First-principles data

crystal, symmetry, system, theory, remark, volume [Å³ per atom], expt.
CdSnZn2Te4, I-4, -0.75% biaxial strain in the (001) plane, DFT-HSE06, -, 34.2, -
Au₂Se₅Sr₂Ti, C2/m, -, DFT-PBEsol, -, 23.0, -
SSn₃, Pmm2, (001) in-plane biaxial strain of +1%, DFT-PBEsol, -, 26.3, -
HgLi₂Se₄Si, I4̄2m, -, MACE-MPA-0 (machine-learned potential), -, 24.7, -
S₈Sn₃Ta, P3̄m1, (0001) in-plane biaxial strain of -1.5%, r2SCAN+D3(BJ), -, 21.6, -
B₄InMn₂W, Pmmm, -, DFT-r2SCAN, doubtful, 10.1, -
4H-silver, -, +2% uniaxial strain parallel to [112̄0], DFT-r2SCAN, -, 17.4, unstrained Ag (P63/mmc): volume = 18.04 Å³/atom (diffraction)
Cd₂Sn₂Sr, P2₁/m, -, DFT (LDA), -, 26.2, -
AuBa₆Cd, I4/mmm, -, DFT-r2SCAN, -, 49.5, -
Ag₂CuPTe₄, I4̄, -, PET-MAD-S 1.6 (machine-learned potential), -, 28.7, -
MoRuTa₆W₄, Imm2, -, DFT-HSE06, -, 16.5, -
NaNbS3, Amm2, -, DFT-r2SCAN, -, 23.7, -
GaIn₃Se₃Te, Pm, "Pm ordering, 33% unlike pairs", PET-OMAD-S+D3(BJ) (machine-learned potential), -, 27.5, -
AsBiCdO₅, P1̄, (001) in-plane biaxial strain of +1.5%, DFT-r2SCAN, -, 14.9, -
Br₃Na₂Tl, Immm, -, PET-OMat-S (machine-learned potential), -, 31.7, -
Sc2VAsO8, I-4, -, MACE-MPA-0 (machine-learned potential), -, 10.8, -
Ga3Al2As4Sb, Cm, -, DFT-PBEsol, -, 23.9, -
Cu₂Se₃Si, Cc, (010) in-plane biaxial strain of +1.5%, DFT-PBEsol, -, 20.8, -
Mg₂N₄TaZr, Imma, "Imma ordering, 62% unlike pairs", DFT-r2SCAN, -, 10.7, -
α-SrSiO3, C2/c, +1.2% uniaxial strain along [010], PET-OMat-S (machine-learned potential), -, 15.5, "unstrained SrSiO3 (C2/c): volume = 14.87 Å³/atom (293 K, diffraction)"
CdCs₄MgSn₂, C2/m, -, DFT-PBEsol, -, 44.6, -
RhSi₂Zn, P4/nmm, +1.5% uniaxial strain parallel to [010], PET-OMAD-S (machine-learned potential), -, 14.3, -
TaB, Pnma, -, DFT-PBEsol, -, 11.1, TaB (Cmcm): volume = 11.21 Å³/atom (diffraction)
Ti₄W₅, I4/mmm, -, rev-vdW-DF2, -, 16.1, -